When NaSbP2Se6 (R3) is calculated with G0W0 with spin-orbit coupling, the calculated band gap is 2.1 eV.

We ran GW (G₀W₀@r2SCAN) on Zn2HgS3 (Cc) and found that its calculated band gap is 2.3 eV.

When pyrite-type ZnSe2 is calculated with DD-r2SCANH with spin-orbit coupling, the calculated band gap is 1.7 eV.

When WMgCa2O6 (R3) is calculated with DFT-r2SCAN, the calculated band gap is 3.8 eV.

When RbAuP (C2/m) is calculated with r2SCAN+rVV10, the calculated band gap is 0.5 eV.

When CrLiO2 (P4/mmm) is calculated with r2SCAN+U, the calculated band gap is 0.8 eV.

We ran r2SCAN+rVV10 on Cs2B4O7 (P-1) and found that its calculated band gap is 4.8 eV.

We ran DFT-HSE06 on Ta3SeI7 (P6_3mc) and found that its calculated band gap is 1.2 eV.

When AlB2P3O12 (C2) is calculated with DFT-r2SCAN, the calculated band gap is 7.4 eV.

When BiSb3O6 (P1) is calculated with DFT-HSE06, the calculated band gap is 3.3 eV.

Experimentally, CuPS3 (P42/mnm) has a band gap of 2.2 eV (298 K, UV-vis diffuse reflectance). We ran DFT-HSE06 on CuPS3 (P42/mnm) and found that its calculated band gap is 2.2 eV.

We ran DFT-HSE06 on LiBC2 (Cmcm) and found that its calculated band gap is 1.1 eV.

When NaSb7Te2 (R-3m) is calculated with r2SCAN+rVV10, the calculated band gap is 0.0 eV.

We ran DFT-r2SCAN on CdMg5Te2O12 (P1) and found that its calculated band gap is 3.3 eV.

We ran DD-r2SCANH with spin-orbit coupling on Zn2PCl (Pna2_1) and found that its calculated band gap is 3.6 eV.

We ran DFT-HSE06 on Rb3IF2 (P-3m1) and found that its calculated band gap is 4.0 eV.